First-principles data

| Compound | Symmetry | Case | Functional | Remark | Mean atomic volume [Å^3/atom] | expt. |
|---|---|---|---|---|---|---|
| Ge4SSe2Te | Pm | +4.5% uniaxial strain along [001] | rev-vdW-DF2 | - | 24.9 | - |
| ordered Cd<sub>0.5</sub>Zn<sub>0.5</sub>Se | R3m | - | PET-OMAD-S (machine-learned potential) | - | 25.2 | - |
| 1T-titanium diselenide | - | - | PBE+D3(BJ) | - | 20.5 | volume 21.80 Å³/atom (diffraction) |
| beta-PbO2 | P42/mnm | - | DFT (r2SCAN) | - | 14.2 | volume 13.88 Å³/atom (diffraction) |
| HgZn7Se4S4 | Pm | +2% biaxial strain in the (001) plane | PET-MAD-S 1.6 (machine-learned potential) | - | 22.5 | - |
| BiAsSe<sub>2</sub>Te | R3m | - | PBE+D3(BJ) | - | 26.6 | - |
| ordered Si<sub>0.5</sub>Ge<sub>0.5</sub> | Imm2 | - | DFT (LDA) | - | 20.6 | - |
| Li<sub>2</sub>FeO<sub>3</sub> | Cmc2<sub>1</sub> | - | PET-OMat-S (machine-learned potential) | - | 11.1 | - |
| CuCo2AuSn2 | P-3m1 | - | PET-OMat-S (machine-learned potential) | - | 15.4 | - |
| ordered SnS<sub>0.5</sub>Se<sub>0.5</sub> | Amm2 | - | rVV10 | - | 26.8 | - |
| manganite (HMnO<sub>2</sub>) | - | - | MACE-MPA-0 (machine-learned potential) | not the ground state | 8.9 | volume 8.45 Å³/atom (diffraction) |
| ordered MgS<sub>0.5</sub>Te<sub>0.5</sub> | P3m1 | under biaxial strain of -1% in the (11-20) plane | DFT (PBE) | - | 28.7 | - |